Calculated properties

In the lab, Ge1 Mg1 O3 (ilmenite structure, R-3) shows a longitudinal speed of sound of 7.97 km/s (polycrystal) and a transverse speed of sound of 4.21 km/s (polycrystal). At the MACE-MPA-0 (machine-learned potential) level, monoclinic Ge1 Mg1 O3 (C2/m, monoclinic) shows a VRH shear modulus G of 67.98 GPa, an aggregate Young's modulus Y (VRH) of 171.6 GPa, a Poisson's ratio (Voigt–Reuss–Hill average) of 0.262, a longitudinal wave velocity of the polycrystalline aggregate of 7.046 km s⁻¹, an isotropic aggregate V<sub>S</sub> of 4.001 km s⁻¹ and a Θ<sub>D</sub> (elastic) of 589.6 K.
According to PBE+D3(BJ), YLiH2F2 (R3m) has a ΔE<sub>f</sub> of -1.98 eV per atom.
According to DFT (PBEsol), hexagonal Ba1 Ir6 Si4 Ti1 (P6/mmm, hexagonal) has a ΔE<sub>f</sub> of -0.52 eV per atom.
At the PET-OMAD-S+D3(BJ) (machine-learned potential) level, rhombohedral Al4 As3 Sb1 (R3m, rhombohedral) shows a V/N of 23.6 Å³ per atom.
At the DFT (PBE) level, TiSi2C3 (P63mc) shows a ΔE<sub>f</sub> of -0.16 eV per atom.
According to PET-OMat-S (machine-learned potential), hexagonal In1 N2 Sc1 (P-6m2, hexagonal) (uniaxial ε_[0001] = +3.6%, ε<sub>⊥</sub> = 0) has a lowest ω<sub>opt</sub>(Γ) (< 0 if imaginary) of -136.8 1/cm.
According to PET-OMAD-S (machine-learned potential), tetragonal Ag1 Hf1 (P4/nmm, tetragonal) has a V/N of 18.8 Å³ per atom.
At the DFT (PBE) level, orthorhombic B1 In1 P1 Sb1 (Pmm2, orthorhombic) shows a density of states N(E) averaged over approximately E<sub>F</sub> ± 0.2 eV of 0.472 states/eV per atom and a mean carrier speed at the Fermi energy of 6.394 10⁵ m/s.
When Be (P63/mmc) is measured, the shear modulus is 136 GPa (hcp), the Young's modulus is 289 GPa (293 K), the C11 is 292 GPa (hexagonal, single crystal, 298 K, adiabatic), the C12 is 26.7 GPa (single crystal, 298 K, adiabatic), the C13 is 14 GPa (hcp, single crystal) and the C33 is 336.4 GPa (single crystal, 298 K, adiabatic). At the PET-OMAD-S (machine-learned potential) level, Be (P63/mmc) shows a VRH shear modulus G of 133.7 GPa, an aggregate Young's modulus Y (VRH) of 292.1 GPa, a c<sub>11</sub> of 280.3 GPa, a c<sub>12</sub> of 39.36 GPa, a c<sub>13</sub> of 32.02 GPa and a c<sub>33</sub> of 308.2 GPa.
At the r2SCAN meta-GGA level, orthorhombic Ag1 Cu1 In1 Ir1 (Pmmm, orthorhombic) (biaxially strained by -1.5% in the (001) plane) shows a V/N of 15.5 Å³ per atom.
Experimentally, CrTe (P63/mmc) has a saturation moment per atom of 1.25 μB. According to DFT (PBE), NiAs-type CrTe (collinear AFM, moments changing sign from one (0001) plane to the next) has a net magnetic moment μ of 0.00 μB/atom.
At the DFT (PBEsol) level, rhombohedral Al3 O6 Sc1 (R3, rhombohedral) (biaxially strained by -1% in the (0001) plane) shows a lattice parameter a of 4.872 Å, a c lattice constant of 13.31 Å, a ρ of 4.040 g/cm³, a mean nearest-neighbor separation of 1.877 Å, a min. O–1NN distance of 1.851 Å and a distance from O to its farthest first-shell neighbor of 2.192 Å.
At the DFT (PBE) level, trigonal As1 Ga1 In1 P1 (P3m1, trigonal) shows a V/N of 25.1 Å³ per atom.
According to DFT (PBE), rhombohedral Bi2 Fe1 O6 Sc1 (R3, rhombohedral) has a maximum local spin moment of 3.717 μ_B.
Experiment gives unstrained Pb2FeTaO6 (alloy, R3m) an ordered moment of 3.08 μB (for Fe, 10 K, neutron powder diffraction). At the DFT (PBEsol) level, Pb2FeTaO6 (Pmm2) (-1% biaxial strain in the (010) plane) (remark: not the ground state) shows a density of states N(E) averaged over approximately E<sub>F</sub> ± 0.2 eV of 0.266 states/eV per atom, a spin polarization near the Fermi level of -55.04 % and a maximum local spin moment of 3.438 μ_B.
Experimentally, S2 Zr1 (P-3m1) has a highest zone-centre phonon of 335 cm⁻¹ (Raman at room temperature). According to DFT-LDA, trigonal S2 Zr1 (P-3m1, trigonal) (remark: without LO-TO splitting) has an ω<sub>max</sub>(Γ) of 326 1/cm.
Experimentally, PbTe (Fm-3m) has a highest zone-centre phonon of 18 cm⁻¹ (rock salt, 5 K, optical spectroscopy). According to DFT-LDA, rock-salt PbTe (remark: without LO-TO splitting) has an ω<sub>max</sub>(Γ) of 50 1/cm.
As measured, unstrained La1 Y1 (phase not stated) has a band gap of 0 eV (a metal, no gap). At the MS2 level, trigonal La1 Y1 (P3m1, trigonal) (under +2.25% shear between [1-100] and [11-20]) shows a theoretical band gap E<sub>g</sub> of 0.00 eV.
According to DFT-LDA, trigonal Al1 Ga1 N2 (P3m1, trigonal) (biaxially strained by +1.6% in the (0001) plane) has a reciprocal of the direction-averaged inverse hole effective mass of 0.575 m_0, an E<sub>strain</sub> of 7.544 meV/atom and an avg. in-plane stress (+ = tension) of 6.869 GPa.
According to MACE-MPA-0 (machine-learned potential), monoclinic Ge5 Pb2 Si5 (Pm, monoclinic) has a VRH shear modulus G of 26.30 GPa and an aggregate Young's modulus Y (VRH) of 69.13 GPa.
According to DFT (PBEsol), tetragonal Al1 Ga1 P2 (P-4m2, tetragonal) (biaxially strained by -1.6% in the (100) plane) has a V/N of 19.8 Å³ per atom.
At the MACE-MPA-0 (machine-learned potential) level, TaIrO4 (P21/c) shows a V/N of 10.6 Å³ per atom.
At the PBE0@PBE level, monoclinic Ge3 N8 Si3 (Pm, monoclinic) (uniaxial strain ∥ [001]: -2%) shows a theoretical lowest direct bandgap of 5.742 eV.
At the MACE-MPA-0 (machine-learned potential) level, trigonal Hg3 Se1 Te2 (P3m1, trigonal) shows a ΔE<sub>f</sub> of -0.19 eV per atom.
According to DFT (PBE), tetragonal Co1 Mn1 O5 Sr2 (P4/mmm, tetragonal) has a V/N of 12.6 Å³ per atom.
According to DFT (PBEsol), tetragonal Ba1 Ge3 O9 Sr2 (P4/mmm, tetragonal) (biaxially strained by +4.5% in the (110) plane) has a density of states N(E) averaged over approximately E<sub>F</sub> ± 0.4 eV of 0.204 states/eV per atom, an E<sub>strain</sub> of 48.86 meV/atom and an avg. in-plane stress (+ = tension) of 14.20 GPa.
At the DFT-LDA level, a two-dimensional crystal of Ge1 In1 Sb1 Te4 (remark: doubtful) shows a CBM depth below vacuum of 5.09 eV.
According to GFN1-xTB (tight binding), a two-dimensional crystal of Mo1 S2 (uniaxial ε = +1.5% along the shortest lattice translation) has a lowest ω<sub>opt</sub>(Γ) (< 0 if imaginary) of 237.1 1/cm.
According to PET-OMAD-S (machine-learned potential), trigonal C8 Ge1 Si7 (P3m1, trigonal) has a V/N of 10.5 Å³ per atom.
According to DFT (PBE), ScTaO4 (Cmmm) has a lowest ω<sub>opt</sub>(Γ) (< 0 if imaginary) of -53.89 1/cm.
According to Stillinger-Weber (force field), wurtzite ZnSe (uniaxial ε_[0001] = +1.6%, ε<sub>⊥</sub> = 0) has an E<sub>strain</sub> of 1.919 meV/atom and a uniaxial normal stress (compression negative) of 1.713 GPa.
At the DFT (PBEsol) level, tetragonal Cd1 Se5 Zn4 (I-4m2, tetragonal) (under +0.75% shear between [110] and [001]) shows a reciprocal of the direction-averaged inverse hole effective mass of 0.208 m_0.